Within r2SCAN+rVV10, BeNaRbI4 [P21/m, No. 11] is found to have a computed least direct gap with spin-orbit coupling of 4.15 eV.

lanthanum tungsten nitride (LaWN3) [R3m, No. 160] was studied in r²SCAN, where its computed least direct gap with spin-orbit coupling equals 1.94 eV. In the lab, LaWN3 (R3c) shows a smallest direct gap of 2.2 eV (powder).